DFT results

Pd2TeSeS2, freestanding sheet, biaxial strain ε∥ = +1%
functional: PBE0@PBE
theoretical Eg^dir: 2.982 eV

ZrHfBa2O6 in P4/mmm, no. 123
functional: SCAN
theoretical Eg^dir: 4.035 eV

GeC in P63/mmc, no. 194
functional: r2SCAN+D3(BJ)
theoretical Eg^dir: 1.431 eV

MgNaHBr2 in Pmmm, no. 47, under 1.5 GPa pressure
functional: HSE06@PBE
theoretical Eg^dir: 5.202 eV

Bi3SbTe6, freestanding sheet, uniaxial strain εxx = -1.2%, x ∥ shortest lattice vector
functional: HSE06@PBE
theoretical Eg^dir: 1.593 eV

SnSrF4 in R-3m, no. 166
functional: HSE06@PBE
theoretical Eg^dir: 5.077 eV

GaAlIn2O6 in Cm, no. 8, (100) in-plane biaxial strain of +4.5%, no out-of-plane cell relaxation
functional: WC
theoretical Eg^dir: 1.382 eV

TiO2 in I41/amd, no. 141, keeping the HfO2 lattice
functional: GW (G₀W₀@PBE)
theoretical Eg^dir: 3.132 eV
experimental value: unstrained TiO2 (anatase, I41/amd): smallest direct gap = 3.98 eV (experiment quoted from earlier work)

CuAu-ordered Ga2PAs, (100) in-plane biaxial strain of +2%
functional: GW (G₀W₀@PBE)
theoretical Eg^dir: 1.119 eV
experimental value: GaP0.5As0.5 (alloy, F-43m): smallest direct gap = 2.04 eV (polycrystal, 1e+17 carriers per cm³, 300 K, electroreflectance)

Mo3WS6Se2 in Cm, no. 8, under 6 GPa pressure
functional: PBE+D3(BJ)
theoretical Eg^dir: 1.279 eV

cubic ZrBaO3 in Pm-3m, no. 221, (001) in-plane biaxial strain of -1.5%
functional: GGA-PBE
theoretical Eg^dir: 3.353 eV
experimental value: unstrained ZrBaO3 (cubic perovskite, Pm-3m): smallest direct gap = 4.89 eV (UV-visible transmittance)

LuAlO3 in P-3m1, no. 164
functional: mBJ
theoretical Eg^dir: 4.926 eV